DFT results

tetragonal tungsten oxide WO₃ [P4/nmm, no. 129] | GGA-PBE | cell volume per atom: 14.1 Å³ per atom; vs experiment: volume 13.83 Å³/atom (diffraction)
orthorhombic lanthanum tantalum oxide LaTaO₄ [Cmmm, no. 65] | HSE06 hybrid DFT | calculated lowest direct band-gap energy E_dir: 4.272 eV
hexagonal tin germanide SnGe [P6₃/mmc, no. 194] | DFT-LDA (remark: without LO-TO splitting) | ω_max(Γ): 138 cm-1
tetragonal cadmium cobalt oxide Cd₂Co₃O₅ [I4̄m2, no. 119] | r2SCAN meta-GGA | near-Fermi-level density of states (DOS, window half-width ≈ 0.2 eV): 0.230 states/eV per atom | spin polarization around the Fermi energy: -69.06 % | maximum atom-resolved spin moment: 2.630 μB
orthorhombic cesium lithium vanadium oxide Cs₂Li₃VO₄ [Ibam, no. 72] | PBE+U | a-axis lattice constant: 5.151 Å | b lattice parameter: 10.24 Å | lattice constant c: 12.03 Å
rhombohedral Ca₃Pt₃CdPb intermetallic [R3̄m, no. 166] | GGA-PBEsol | theoretical density: 9.249 g/cm³ | nearest-neighbor distance averaged over all atoms: 2.907 Å | a-axis lattice constant: 7.266 Å | lattice constant c: 12.08 Å | ⟨dNN⟩ (Pt site, 12-fold coordination): 3.270 Å
tetragonal Hg₄SSeTe₂ [P4/mmm, no. 123], keeping the Cd₄SSeTe₂ lattice | RPBE | near-Fermi-level density of states (DOS, window half-width ≈ 0.2 eV): 0.519 states/eV per atom
hexagonal barium copper selenide Ba₂CuSe₃ [P6̄, no. 174] | GGA-PBEsol | magnetic moment per atom: 0.13 μB/atom
hexagonal mercury magnesium selenide HgMgSe₂ [P6₃mc, no. 186] | GGA-PBEsol | formation energy: -0.69 eV atom⁻¹
GeSi11 [P3m1], on the lattice of PbSi11 | GGA-PBE | calculated lowest direct band-gap energy E_dir: 1.211 eV
InGa2P3 [P3m1] | PET-OMat-S (machine-learned potential) | formation energy: -0.32 eV atom⁻¹
CdSnBr6 [R3] | PBE+D3(BJ) | C33: 18.97 GPa | C44: 4.58 GPa | Poisson's ratio νH in the Hill approximation: 0.275
orthorhombic lithium indium selenide LiInSe₂ [Pna2₁, no. 33] | GGA-PBEsol | d_max from In to its first coordination shell: 2.598 Å
hexagonal SiC [P6̄m2, no. 187] | PET-OMat-S (machine-learned potential) | relative energy vs. the Pmma polymorph: 879.5 meV atom⁻¹
tetragonal indium aluminum phosphide InAlP₂ [P4̄m2, no. 115], +1% (001) biaxial strain, out-of-plane dimension fixed | GGA-PBE | lowest zone-center optical phonon frequency (negative if imaginary): 102.4 cm-1 | ε∞ (isotropic average): 9.585 | n∞ (orientational average): 3.096; vs experiment: InAlP2 (alloy, F-43m): refractive index 2.9251 (film, at 1735.21 nm, spectroscopic ellipsometry at 1.735 µm)
Ni3Ag3Sn2 [P4mm], +3% shear strain between [110] and [001] | r2SCAN meta-GGA | near-Fermi-level density of states (DOS, window half-width ≈ 0.2 eV): 0.540 states/eV per atom
dhcp Cu | GGA-PBEsol | cell volume per atom: 11.5 Å³ per atom; vs experiment: Cu (Fm-3m): volume 11.49 Å³/atom (180 K, diffraction)
tetragonal lanthanum aluminum oxide LaAlO₃ [I4/mcm, no. 140] | GGA-PBE | a-axis lattice constant: 5.390 Å | lattice constant c: 7.674 Å | theoretical density: 6.372 g/cm³ | nearest-neighbor distance averaged over all atoms: 2.043 Å; vs experiment: LaAlO3 (pseudocubic perovskite, R-3c): density 6.51 g/cm³ (single crystal, 298 K)
orthorhombic scandium niobium germanide ScNbGe₂ [Amm2, no. 38] | PET-OMat-S (machine-learned potential) | formation energy: -0.41 eV atom⁻¹
tetragonal Si₂C₃ [I4̄m2, no. 119], -2.4% strain applied along the [001] axis | CHGNet 0.3.0 (machine-learned potential) | strain energy Es: 3.134 meV atom⁻¹ | uniaxial stress σ (positive in tension): -4.454 GPa
Li2NiAlO4 [C2/m], +1.5% biaxial strain in the (001) plane | optB88-vdW | magnetic moment per atom: 0.12 μB/atom
monoclinic WTi₃Si₂Ge₂ [Pm, no. 6] | MACE-MPA-0 (machine-learned potential) (remark: doubtful: it relaxed to a cell whose proportions differ from the given one's by over 8%) | shear modulus (VRH average): 37.46 GPa | E_Hill: 102.6 GPa | Poisson's ratio νH in the Hill approximation: 0.369 | polycrystalline P-wave velocity: 5.070 km s⁻¹ | transverse acoustic velocity vT in polycrystalline form: 2.309 km s⁻¹ | θD^el: 310.0 K
Y3Al2 [P42/mnm] | GGA-PBE | a-axis lattice constant: 8.244 Å | lattice constant c: 7.631 Å | theoretical density: 4.107 g/cm³ | nearest-neighbor distance averaged over all atoms: 3.006 Å | shortest Y–neighbor distance in the first coordination shell: 3.068 Å | d_max from Y to its first coordination shell: 3.913 Å; vs experiment: a = 8.239, c = 7.648 Å; Y3Al2 (phase not stated): density 4.101 g/cm³ (X-ray density)
orthorhombic ZrSi₂CGe₂ [Imm2, no. 44] | GGA-PBEsol | theoretical density: 4.567 g/cm³ | nearest-neighbor distance averaged over all atoms: 2.179 Å | a-axis lattice constant: 3.149 Å | b lattice parameter: 3.872 Å | lattice constant c: 18.18 Å | ⟨dNN⟩ (Zr site, 2-fold coordination): 2.181 Å